At the DFT-LDA level, Ba2CaSe3 in P-3m1 shows a hole effective mass m_h* harmonically averaged over directions of 0.413 m₀, a Hill-averaged shear modulus G_H of 26.69 GPa, an isotropic Young's modulus in the Voigt–Reuss–Hill (VRH) scheme of 67.40 GPa, an elastic tensor component C11 of 78.55 GPa and an elastic tensor component C12 of 26.51 GPa.
At the vdW-DF3-opt1 level, PtRhHfSi in I-4m2, #119 shows a V/N of 15 A^3/atom.
In the lab, CaPo (Fm-3m) shows a = 6.514 Å (295 K) and a density of 6.04 g/cm³ (halite type). According to r2SCAN meta-GGA, rock-salt CaPo has a lattice parameter a of 6.539 angstrom, a crystallographic density D_x of 5.918 g cm⁻³, a ⟨d_NN⟩ of 3.269 angstrom and a mean nearest-neighbour (NN) distance of polonium for a coordination number of 6 of 3.269 angstrom.
According to BEEF-vdW, Pb4SSe2Te in P2/m (+1.6% biaxial strain in the (001) plane) has a calculated direct band gap of 0.451 eV.
According to SevenNet-0 (machine-learned potential), Ga2Ir in Fm-3m, #225 has a minimum optical phonon frequency ω_min at the Γ point (imaginary modes negative) of 142.6 cm-1.
According to vdW-DF2, VLi5O5 in C2/m, #12 has a V/N of 9 A^3/atom.
At the HSE06 hybrid DFT level, CdLiPS4 in I-4, #82 shows a calculated direct band gap of 4.326 eV.
According to r2SCAN meta-GGA, YSbO4 in Cmmm, #65 has an electron effective mass m* of 0.34 m₀.